DFT results

According to r²SCAN, AuIn2 (Fm-3m) has a volume of 23.6 Å³ per atom. In the lab, AuIn2 (Fm-3m) shows a volume of 22.91 Å³/atom (diffraction).